Calculated properties

LiOsP in P4/nmm by r2SCAN+rVV10 → average volume per atom 15.1 Å3/atom
NiGeSb in P2<sub>1</sub>/c, #14 by r²SCAN → average volume per atom 18.0 Å3/atom
half-Heusler PtYSb by r2SCANh → average volume per atom 23.6 Å3/atom [measured: volume 23.05 Å³/atom (diffraction)]
PbScRa in I4/mmm, #139 by r2SCAN+rVV10 → average volume per atom 36.5 Å3/atom
Y<sub>2</sub>GeBr<sub>2</sub> in R-3m, #166 by r2SCAN+rVV10 → average volume per atom 28.7 Å3/atom
PrCo2P2 in I4/mmm by r²SCAN → average volume per atom 15.4 Å3/atom
SrB4N4Te in P21/m by r2SCAN+rVV10 → average volume per atom 14.9 Å3/atom
GdCsO<sub>2</sub> in R-3m, #166 by r²SCAN → average volume per atom 19.1 Å3/atom